Calculations on PtNi in Pm-3m (at the lattice parameters of NiHg) with DFT-PBEsol yield a DOS within ~0.2 eV of E_F of 1.789 states/eV per atom, an electron spin polarization in an energy window around E_F of -58.05 % and a largest atomic spin magnetic moment of 0.783 Bohr magnetons. When unstrained Ni0.5Pt0.5 (alloy, Fm-3m) is measured, the ordered moment is 0.28 μB (for Ni, magnetic diffuse neutron scattering).
Calculations on Cu2CdSnO4 in C2/m (+2% biaxial strain in the (001) plane) with DFT-PBEsol yield an E_strain of 7.194 meV atom⁻¹ and an average in-plane normal stress (+ tensile, − compressive) of 4.264 GPa.
With SCAN, we obtain for V4CP2 in P-62m a DOS within ~0.4 eV of E_F of 0.610 states/eV per atom.
With DFT-r2SCAN, we obtain for WZ indium arsenide an arithmetic mean of the Voigt and Reuss shear moduli of 28.16 GPa, a polycrystalline Young's modulus (Hill) of 72.54 GPa, an elastic modulus C11 of 98.04 GPa, an elastic modulus C12 of 42.21 GPa, an elastic modulus C13 of 29.67 GPa and an elastic modulus C33 of 114.7 GPa. In experiments on InAs (F-43m), the shear modulus is 30.5 GPa (isotropic average) and the Young's modulus is 74 GPa.
With DFT-r2SCAN, we obtain for a sheet of Bi2SeTe2 a calculated direct band gap of 1.467 eV.
Calculations on a nanosheet of Ga4N3Cl3 (uniaxial strain of +1% parallel to the shortest primitive vector) with DFT (LDA) (remark: doubtful) yield a valence band maximum below the vacuum level of 6.81 eV.
With DFT-PBE, we obtain for Mo2WSi6 in C222 (-1.5% axial strain in the [010] direction) a calculated E_g of 0.00 eV.
Calculations on CSi2N4 in P21/m (+2% uniaxial strain along [010], other dimensions held) with DFT-PBEsol yield a lowest optical-branch frequency at the BZ center (negative for an imaginary mode) of -254.9 cm^-1.
With DFT-PBE, we obtain for a nanosheet of antimony(III) telluride (uniaxial strain of -1.6% parallel to the shortest primitive vector) an E_strain of 1.514 meV atom⁻¹ and an in-plane uniaxial stress (+ tensile, − compressive) of -0.931 N/m.
With DFT-PBEsol, we obtain for ScBN2 in P3m1 a calculated direct band gap of 1.960 eV.
Calculations on Al3BAs4 in P-43m with r2SCAN+D4 yield a calculated direct band gap of 1.444 eV.
With DFT-PBE, we obtain for NbTiZrN3 in I4mm ((001) biaxial strain, ε_∥ = +1%, ε_⊥ = 0) an avg. NN distance r_NN of 2.151 Å, a minimum distance from Nb to its nearest neighbors of 2.134 Å and a maximum distance from Nb to its first-shell neighbors of 2.357 Å.
Calculations on silicon-II with revPBE yield a DOS within ~0.2 eV of E_F of 0.355 states/eV per atom and a Fermi velocity averaged over the Fermi surface of 12.65 10⁵ m/s.
With DFT (LDA), we obtain for rutile tin dioxide in P42/mnm a density ρ of 6.993 g/cm^3, an avg. NN distance r_NN of 2.047 Å, an a of 4.730 Å, a cell length c of 3.199 Å and a mean bond length between the Sn site and its 6 nearest neighbours of 2.055 Å. Experimentally, it has a density of 6.95 g/cm³ (cassiterite, single crystal) and a = 4.737, c = 3.186 Å (rutile, 298 K).
With DFT-PBEsol, we obtain for Co2MoB4 in Immm ((010) biaxial strain, ε_∥ = +3%, ε_⊥ = 0) a DOS within ~0.2 eV of E_F of 0.291 states/eV per atom and an average in-plane normal stress (+ tensile, − compressive) of 20.65 GPa.
Calculations on InGa2N3 in P-3m1 with DFT-PBE yield a V/N of 10.9 Å³ per atom.
With PBE0, we obtain for Li2MgZrO4 in I-4m2 (+1.6% uniaxial strain along [001], other dimensions held) a calculated E_g of 5.46 eV.
With rev-vdW-DF2, we obtain for Si4C3Ge in P3m1 a formation enthalpy of 0.03 eV per atom.
Calculations on a nanosheet of tungsten disulfide with DFT-PBEsol yield a conduction band minimum below the vacuum level of 3.81 eV.
With SCAN, we obtain for WZ aluminum arsenide an elastic modulus C33 of 164.6 GPa, an elastic modulus C44 of 35.63 GPa, an isotropic Poisson ratio (VRH) of 0.260, a H_V (empirical estimate) of 6.642 GPa, a longitudinal sound speed in the polycrystalline material of 6.045 km s⁻¹ and an isotropic aggregate V_S of 3.443 km s⁻¹. Experiment gives AlAs (F-43m) a Poisson's ratio of 0.27 and a longitudinal speed of sound of 5.7 km/s (approximate, derived from GaAs/AlAs superlattice line frequencies with elastic model, along growth axis, Raman folded acoustic phonons). Experiment gives AlAs (zincblende, F-43m) a Vickers hardness of 5 GPa.
With PET-OMAD-S (machine-learned potential), we obtain for AlGa5N5P in P3m1 an elastic modulus C44 of 74.75 GPa.
With MACE-MPA-0 (machine-learned potential), we obtain for sodium bismuthate in R3c (at the lattice parameters of NaNbO3) an elastic modulus C44 of 57.00 GPa, an isotropic Poisson ratio (VRH) of 0.355, a longitudinal sound speed in the polycrystalline material of 5.383 km s⁻¹, an isotropic aggregate V_S of 2.554 km s⁻¹ and a θ_D^el of 367.7 K.
With DFT-PBE, we obtain for MoW2Si6 in C222 ((001) biaxial strain, ε = +1.6%) an a of 4.686 Å, a b-axis lattice constant of 8.126 Å, a cell length c of 6.566 Å, a density ρ of 8.396 g/cm^3, an avg. NN distance r_NN of 2.564 Å and a minimum distance from W to its nearest neighbors of 2.582 Å.
Calculations on AgAsS2 in R-3m with DFT-PBE (remark: doubtful: the gap is so narrow that the bands may be inverted) yield a CBM effective mass of 0.23 m₀.
Calculations on IGZO in R3m ((0001) biaxial strain, ε = -0.8%) with RPBE yield a CBM effective mass of 0.20 m₀. Experiment gives unstrained InGaZnO4 (amorphous) an electron mass of 0.34 m_e.
With DFT-PBEsol, we obtain for Zn2SbAsO7 in C2/m (on the lattice of Zn2VAsO7) an avg. NN distance r_NN of 1.822 Å and a mean bond length between the Sb site and its 4 nearest neighbours of 1.905 Å.
With rev-vdW-DF2, we obtain for In2BeSiC2 in P-6m2 (at the lattice parameters of BeAg2SiC2) a DOS within ~0.2 eV of E_F of 0.276 states/eV per atom.
With PET-OMAD-S (machine-learned potential), we obtain for ZrSiC2 in P63mc ((0001) biaxial strain, ε = -3%) an E_strain of 22.36 meV atom⁻¹ and an average in-plane normal stress (+ tensile, − compressive) of -9.707 GPa.
Calculations on Pt5Ge2Si3 in C2/m with DFT-r2SCAN yield a formation enthalpy of -0.37 eV per atom.
Calculations on SnGeTe2 in P4/mmm (+3% biaxial strain in the (001) plane, other dimensions held) with DFT-PBE yield an E_strain of 18.85 meV atom⁻¹ and an average in-plane normal stress (+ tensile, − compressive) of 3.195 GPa.
Calculations on ordered CdS0.5Se0.5 in P4/mmm (input geometry: Pmm2, No. 25) with PET-OMat-S (machine-learned potential) yield a formation enthalpy of -0.48 eV per atom.
Calculations on lutetium tantalate in P-4m2 (at a pressure of 10 GPa) with DFT-PBE yield a lowest optical-branch frequency at the BZ center (negative for an imaginary mode) of -137.9 cm^-1, a direction-averaged optical dielectric constant of 5.920, a long-wavelength index of refraction (isotropic average) of 2.433 and a birefringence (n_e − n_o) of -0.251. In experiments on LuTaO4 (M'-type fergusonite, P2/a, P2/c) at ambient pressure, the electronic permittivity is 4.18 (ceramic, 300 K, infrared reflectivity fit).